First-principles data

HSE06 run on BaSb2Xe5F22 (space group Fmmm) finished: calculated band gap = 4.71 eV
r²SCAN run on NdAuIn (space group P-62m, no. 189) (remark: 4f levels left out) finished: calculated band gap = 0.00 eV
HSE06 run on C13H14Cl2N4OZn (space group P2/c, no. 13) finished: calculated band gap = 4.61 eV
HSE06 run on AgCdAlF6 (space group P-31c) finished: calculated band gap = 4.07 eV
HSE06 run on SrLaON (space group Pmma) finished: calculated band gap = 2.09 eV
HSE06 run on ZnAl2Se3S (space group P1, no. 1) finished: calculated band gap = 3.44 eV
r²SCAN run on α-calcium fluoride finished: calculated band gap = 8.03 eV; vs measured: band gap 12.1 eV
r²SCAN+U run on Rb4CaPu3O12 (space group Im-3m, no. 229) finished: calculated band gap = 1.03 eV
HSE06 run on Cs2NaIrF6 (space group R-3m, no. 166) finished: calculated band gap = 4.75 eV
HSE06 run on CuMn2Se2S2 (space group F-43m) finished: calculated band gap = 0.00 eV
r²SCAN+rVV10 run on BaY4Te6 (space group Cmcm, no. 63) finished: calculated band gap = 0.00 eV
GW (G₀W₀@r²SCAN) run on baddeleyite-type NbON (space group P21/c) finished: calculated band gap = 2.49 eV; vs measured: NbON (P21/c): band gap 2.1 eV (film)
HSE06 run on CsBa2Ni2H11 (space group I4/mmm) finished: calculated band gap = 1.11 eV
HSE06 run on C12H32Au2Cl8N2O6 (space group P-1, no. 2) finished: calculated band gap = 2.65 eV
HSE06 run on C10H14O5 (space group P-1) finished: calculated band gap = 4.43 eV
HSE06 run on ordered Mg0.5Hg0.5SiP2 (space group I-4, no. 82) finished: calculated band gap = 2.20 eV
r²SCAN+rVV10 run on CaBiIn2Te4 (space group P2/m, no. 10) finished: calculated band gap = 0.00 eV
HSE06 run on Ca3CdSe4 (space group P4/mmm, no. 123) finished: calculated band gap = 1.86 eV
HSE06 run on C9H10Br3NO (space group P-1, no. 2) finished: calculated band gap = 4.58 eV
r²SCAN run on Mg6Ga12Sn (space group R-3, no. 148) finished: calculated band gap = 0.00 eV
GW (G₀W₀@r²SCAN) run on FeB2O4 (space group P-1, no. 2) finished: calculated band gap = 3.10 eV
HSE06 run on Ba7Ga(BO3)6 (space group R-3, no. 148) finished: calculated band gap = 0.00 eV
r²SCAN run on ZrCuAl2 (space group R-3m, no. 166) finished: calculated band gap = 0.00 eV
r²SCAN run on ScSbO4 (space group P21/c, no. 14) finished: calculated band gap = 3.00 eV